DFT results

PET-MAD-S 1.6 (machine-learned potential) run on ZnGeS2 (R-3m) finished: volume = 18.0 Å³ per atom
PBEsol run on MgCr2O4 (No. 141), +1% biaxial strain in the (001) plane finished: volume = 10.2 Å³ per atom; vs lab value: unstrained MgCr2O4 (I41/amd): volume 10.31 Å³/atom (diffraction)
PBE run on GaAlSb2 (No. 160) finished: elastic Debye temperature = 263.0 K
r²SCAN run on Cd2STe (No. 160) finished: volume = 30.1 Å³ per atom
PBEsol run on PbS, 2D slab finished: ionization energy = 4.41 eV
PBE+D3(BJ) run on Sb2Te3 (No. 62), -2.4% uniaxial strain along [001] finished: longest distance from Te to its first shell of neighbours = 3.236 Å, mean transverse strain = 1.048 %
PET-OMAD-S (machine-learned potential) run on CaCu5-type SrCu5 (P6/mmm) finished: volume = 15.3 Å³ per atom; vs lab value: volume 16.21 Å³/atom (diffraction)
LDA run on YScAl2N4 (P2/m) finished: volume = 10.3 Å³ per atom
GW (G0W0 from LDA) run on SnO2 (No. 137) finished: calculated band gap = 1.61 eV; vs lab value: SnO2 (phase not stated): band gap 3.6 eV (bulk, approximate)
PET-OMAD-S (machine-learned potential) run on Pb4SnSe5 (No. 139), -0.8% uniaxial strain along [001] finished: energy relative to the unstrained cell = 0.729 meV/atom, uniaxial stress, positive in tension = -1.048 GPa
r²SCAN run on MgCdW2O8 (No. 3) (remark: doubtful) finished: electron effective mass = 2.59 electron masses
AM05 run on SrScCuS3 (No. 63), on the lattice of SrLuCuS3 finished: hole mass (harmonic mean over directions) = 0.558 m_e
PBE run on Pt3Zn3AlGe (Amm2), on the lattice of Pt3Zn3AlSn finished: density of states within about 0.2 eV of the Fermi level = 0.353 states/eV per atom
PBE run on Al2NAs (P-4m2) finished: density of states within about 0.2 eV of the Fermi level = 0.228 states/eV per atom, mean Fermi velocity = 4.757 10⁵ m/s
PBEsol run on Te (No. 221), at 1.5 GPa finished: lattice constant a = 3.126 Å, density = 6.936 g/cm³, mean distance to the nearest neighbour = 3.126 Å, shortest distance from Te to its first shell of neighbours = 3.126 Å, longest distance from Te to its first shell of neighbours = 3.126 Å, change in volume = -2.372 %; vs lab value: Te (hexagonal-rhombohedral, metallic, P3121) at ambient pressure: density 6.24 g/cm³
HSEsol run on InGaO3 (Cm), +1% uniaxial strain along [010] finished: calculated smallest direct gap = 2.853 eV; vs lab value: unstrained InGaO3 (β-Ga2O3 type, C2/m): band gap 3.3 eV (approximate)
PBEsol run on Pt5Al3 (No. 55), +2.4% biaxial strain in the (001) plane finished: volume = 14.7 Å³ per atom
rev-vdW-DF2+U run on ilmenite-type MnGeO3 (R-3) finished: electron effective mass = 0.31 electron masses
PBEsol run on MgAs2TiS6 (No. 146) (remark: without LO-TO splitting) finished: highest zone-center phonon = 356 cm⁻¹
HSE06@PBE run on InAsO4 (No. 152), +2.4% biaxial strain in the (0001) plane finished: calculated band gap = 4.22 eV
rVV10 run on ScGe2GaTe5 (No. 156) (remark: without LO-TO splitting) finished: highest zone-center phonon = 216 cm⁻¹
B3PW91 run on BN (No. 187) finished: calculated smallest direct gap = 6.144 eV; vs lab value: BN (hexagonal (h-BN), P63/mmc): smallest direct gap 6.4 eV (film, 300 K, photocurrent spectroscopy)
r²SCAN run on PbMg3S4 (No. 160), at 3 GPa finished: electron effective mass = 0.80 electron masses
PET-MAD-S 1.6 (machine-learned potential) run on Ge5Si3 (No. 156), at 6 GPa finished: volume = 20.3 Å³ per atom